DFT results

[PBEsol] MgCdZnO3 in No. 156: elastic stiffness c33 = 221.1 GPa, elastic stiffness c44 = 20.65 GPa, Poisson's ratio from the Hill-averaged bulk and shear moduli = 0.388, aggregate compressional wave velocity VP = 5.491 km/s, polycrystalline transverse sound velocity = 2.352 km/s, Debye temperature from elastic constants = 334.6 K
[PET-MAD-S 1.6 (machine-learned potential)] half-Heusler HfNiSn in F-43m, -3% uniaxial strain along [111] (remark: without LO-TO splitting): highest Γ-point phonon frequency = 251 cm⁻¹
[r2SCAN+D3(BJ)] beta-K2SO4-type Ba2SiO4, 3 GPa: volume = 15.3 Å³ per atom; vs observed: Ba2SiO4 (Pnma) at ambient pressure: volume 15.84 Å³/atom (diffraction)
[MACE-MPA-0 (machine-learned potential)] Sr2TiSnO6 in I4/m, -0.8% uniaxial strain along [100]: volume = 12.9 Å³ per atom
[AM05] Mg2CdZnO4 in Pm, +2.25% shear strain between [001] and [010]: effective mass of electrons = 0.22 m_0
[PBE+D3(BJ)] GeSnS2Se2, sheet, -2.4% biaxial strain in its plane: ionization potential = 5.51 eV
[PBE+U] SrSm3Ni2O8 in No. 38: ΔEf = -2.84 eV per atom
[PBE+U] Na2MgMnF7 in Imma: volume = 13.0 Å³ per atom
[HSE06@PBE] cubic perovskite LaAlO3, (111) biaxial strain, ε = -1%: calculated energy gap = 5.18 eV; vs observed: unstrained LaAlO3 (R-3c): band gap 5.6 eV (single crystal, optical measurement)
[LAK] RuCo4Si10 in No. 166, under uniaxial strain of +1.5% in the [0001] direction: electronic DOS in a window of about ±0.4 eV centered on the Fermi energy = 0.332 states/eV per atom
[PBE0@PBE] thortveitite-type In2Ge2O7 in C2/m: calculated min. direct gap = 4.185 eV; vs observed: band gap 4.43 eV
[SCAN] Fe6PtNi in No. 123 (remark: doubtful: it includes the strain energy of another functional's geometry): ΔEf = -0.17 eV per atom
[SevenNet-l3i5 (machine-learned potential)] BaSrTi2O6 in No. 225, 5 GPa: volume = 12.4 Å³ per atom
[PBEsol] L10 PtNi in P4/mmm, at 8 GPa: electronic DOS in a window of about ±0.2 eV centered on the Fermi energy = 1.833 states/eV per atom
[PBE+D3(BJ)] WSnS4 in No. 187 (remark: without LO-TO splitting): highest Γ-point phonon frequency = 402 cm⁻¹
[vdW-DF-cx] fluorite-type LuH2 in Fm-3m, +1.5% biaxial strain in the (110) plane: lowest optical phonon frequency at Γ (imaginary shown as negative) = 921.6 cm⁻¹
[PBEsol] InPO4 in No. 152: effective mass of electrons = 0.48 m_0
[rev-vdW-DF2] SnSiNSb in No. 156, 4 GPa: electronic DOS in a window of about ±0.2 eV centered on the Fermi energy = 0.173 states/eV per atom, ⟨vF⟩ = 5.397 10⁵ m/s
[PBE] Nb2O5 in P2/m: volume = 14.2 Å³ per atom; vs observed: Nb2O5 (C2/c): volume 11.91 Å³/atom (diffraction)
[TASK] Sn2HfZrO6 in No. 160: harmonic average of the effective mass of holes over crystal directions = 0.880 m_0
[WC] L11 NiCu in No. 166: ⟨vF⟩ = 3.523 10⁵ m/s, maximum local spin moment = 0.000 Bohr magnetons
[MACE-MPA-0 (machine-learned potential)] Ru2RhPt in No. 10, 5 GPa: volume = 14.1 Å³ per atom
[PET-OMAD-S+D3(BJ) (machine-learned potential)] epsilon-InSe, (0001) biaxial strain, ε = +3%: volume = 28.3 Å³ per atom
[PBE] Ta4Nb3C7 in No. 166, +3% biaxial (0001) strain at constant perpendicular cell length: electronic DOS in a window of about ±0.4 eV centered on the Fermi energy = 0.350 states/eV per atom
[PBEsol] Li2CdZnP2 in No. 160, (0001) biaxial strain, ε = +2% (remark: without LO-TO splitting): highest Γ-point phonon frequency = 389 cm⁻¹
[PBEsol] Pb2STe in Pmm2, +3% biaxial strain in the (100) plane (remark: doubtful: the gap is so narrow that the bands may be inverted): harmonic average of the effective mass of holes over crystal directions = 0.116 m_0
[PBEsol+D3] Li5ClBr4 in No. 139 (remark: without LO-TO splitting): highest Γ-point phonon frequency = 373 cm⁻¹
[PBEsol] KH2PO3Te in No. 8: effective mass of electrons = 0.60 m_0
[rev-vdW-DF2] Sn4S2SeTe in Pm: Sn-site bond distance averaged over the first neighbor shell = 2.730 Å
[PBEsol] Si5GeN8 in No. 9, under uniaxial strain of -1.6% in the [100] direction: effective mass of electrons = 0.51 m_0
[PBE] Lu3InGaN5 in R3m: effective mass of electrons = 0.39 m_0
[PET-OMAD-S (machine-learned potential)] Li2CdSiTe4 in I-4, +2.25% shear strain between [100] and [001]: E_strained − E_unstrained = 0.793 meV atom⁻¹, σ_shear = 0.347 GPa